Calculated properties

1. trigonal NbS$_2$ (space group P-3m1): PBE+D3(BJ) ΔE$_f$ -1.15 eV/atom [measured: NbS2 (phase not stated): formation enthalpy = -356 kJ/mol (298.15 K)]
2. trigonal Cd$_2$HgSTe$_2$ (space group P3m1): Stillinger-Weber (force field) bulk modulus B 48 GPa
3. monoclinic SiO$_2$ (space group C2), -1% isotropic strain within the (001) plane: CHGNet 0.3.0+D3(BJ) (machine-learned potential) energy relative to the unstrained structure 1.045 meV/atom, mean in-plane stress (negative in compression) -0.992 GPa
4. HfWB (space group P3m1): DFT-PBEsol computed energy band gap 0.00 eV
5. rhombohedral ordered In$_{0.5}$Ga$_{0.5}$AlO$_3$ (space group R3): PW91 electron band mass 0.31 m_e
6. monoclinic RbGeBrI$_2$ (space group Cm): PET-OMat-S (machine-learned potential) frequency of the lowest Γ-point optical mode (negative values denote imaginary frequencies) 13.37 cm^-1
7. rhombohedral Mg$_2$HfSiO$_6$ (space group R3): DFT-PBE theoretical density 5.676 g/cm3, mean distance to the closest neighbouring atom 1.896 Å, lattice parameter a 5.102 Å, cell length c 13.68 Å, average nearest-neighbor distance at the 6-coordinate Hf site 2.103 Å
8. trigonal ordered W$_{0.5}$Mo$_{0.5}$N (space group P-3m1): DFT-PBEsol (remark: without LO-TO splitting) ω$_{max}$(Γ) 632 cm^-1
9. CuAu-I ordered InGaAs2 (space group P-4m2): PBE+D3 ΔE$_f$ -0.29 eV/atom
10. trigonal GeBiGa$_3$Te$_7$ (space group P3m1), keeping the GeBiSb$_3$Te$_7$ lattice: DFT (LDA) mean density of states in a window of roughly ±0.4 eV centred on E$_F$ 0.398 states/eV per atom
11. Co3Ag (space group I4/mmm), spins ferromagnetic: LAK mean density of states in a window of roughly ±0.4 eV centred on E$_F$ 0.732 states/eV per atom, spin polarisation near the Fermi level -67.22 %, maximum site-projected spin moment 2.094 Bohr magnetons
12. Ti3Ta3Al2C4 (space group P-3m1), -1.2% biaxial strain in the (0001) plane: DFT-PBE lattice parameter a 3.059 Å, cell length c 19.06 Å, theoretical density 8.472 g/cm3, mean distance to the closest neighbouring atom 2.262 Å, shortest Ta–X distance (X in the first shell) 2.172 Å, largest Ta–ligand distance in the first coordination shell 2.213 Å
13. Au2InSnSb2 (space group R3m), +0.75% uniaxial strain along [0001]: DFT-PBE mean density of states in a window of roughly ±0.2 eV centred on E$_F$ 0.448 states/eV per atom, energy relative to the unstrained structure 0.116 meV/atom, axial stress under uniaxial loading (tensile positive) 0.063 GPa
14. hexagonal Ca$_2$Y$_2$CSb$_2$ (space group P-6m2), keeping the Ca$_2$Y$_2$CAs$_2$ lattice: AM05 computed energy band gap 0.00 eV
15. rhombohedral BaTiO$_3$, +1.6% (10-10) biaxial strain, out-of-plane dimension fixed: WC computed energy band gap 2.38 eV [measured: unstrained BaTiO3 (perovskite, P4mm): band gap = 3.3 eV (approximate)]
16. wurtzite AlSb, +0.8% isotropic strain within the (0001) plane: GW (G0W0 from PBE) computed E$_g$^dir 1.394 eV [measured: unstrained AlSb (F-43m): smallest direct gap = 2.3 eV (300 K)]
17. rhombohedral AuAg$_2$CuIn (space group R3m), at 4 GPa: DFT-r2SCAN dilatation ΔV/V -3.517 %
18. tetragonal NiCu$_5$ (space group P4/mmm), under uniaxial strain of +1% in the [100] direction: DFT-PBEsol atomic volume 11.2 Å^3/atom
19. trigonal ordered NbSSe$_{0.5}$Te$_{0.5}$ (space group P3m1): PBE+D3(BJ) atomic volume 20.8 Å^3/atom
20. monoclinic ZrTa$_2$C$_3$ (space group C2/m), +2.25% (001) biaxial strain, out-of-plane dimension fixed: revPBE mean density of states in a window of roughly ±0.4 eV centred on E$_F$ 0.303 states/eV per atom
21. BN, 2D slab, in-plane strain: +0.8%, biaxial: GFN1-xTB (tight binding) (remark: without LO-TO splitting) ω$_{max}$(Γ) 1207 cm^-1
22. wurtzite BP, -0.5% isotropic strain within the (0001) plane: SCAN atomic volume 11.4 Å^3/atom [measured: unstrained BP (F-43m): volume = 11.68 Å³/atom (diffraction)]
23. orthorhombic LaInO3 (space group Pnma), -1% biaxial strain in the (001) plane: DFT-PBE atomic volume 14.3 Å^3/atom [measured: unstrained LaInO3 (Pnma): volume = 13.97 Å³/atom (295 K, diffraction)]
24. cubic ordered Sn$_{0.5}$Ge$_{0.5}$ (space group F-43m), at 6 GPa: PET-OMat-S (machine-learned potential) atomic volume 27.1 Å^3/atom
25. tetragonal ordered BaTi$_{0.5}$Zr$_{0.5}$O$_3$ (space group P4/mmm), under uniaxial strain of +1% in the [100] direction: LAK hole eff. mass (directional harmonic avg.) 1.389 m_e
26. rock-salt InN: WC mean density of states in a window of roughly ±0.2 eV centred on E$_F$ 0.029 states/eV per atom, polycrystalline shear modulus in the Voigt-Reuss-Hill approximation 103.0 GPa, isotropic Young's modulus in the Voigt–Reuss–Hill (VRH) scheme 256.4 GPa, stiffness matrix element C11 279.8 GPa, stiffness matrix element C12 111.3 GPa, stiffness matrix element C44 117.8 GPa
27. TaMoGe2Si2 (space group Cm): rSCAN (remark: doubtful: it includes the strain energy of another functional's geometry) ΔE$_f$ -0.24 eV/atom
28. CuZr (space group Pm-3m): DFT (LDA) mean density of states in a window of roughly ±0.2 eV centred on E$_F$ 1.325 states/eV per atom, ⟨v$_F$⟩ 3.140 10⁵ m/s
29. MoTe$_2$, 2D slab: DFT-PBE computed energy band gap 1.06 eV
30. MnWO4 (space group P2/c), +3% biaxial strain in the (100) plane: DFT-PBEsol largest W–ligand distance in the first coordination shell 2.143 Å, ε$_⊥$ (normal to the (100) plane) -2.977 %
31. tetragonal Al$_3$As$_2$Sb (space group I-4m2): DFT (LDA) (remark: without LO-TO splitting) ω$_{max}$(Γ) 375 cm^-1
32. Zr3MoN4 (space group Cmmm): DFT-PBEsol computed energy band gap 0.00 eV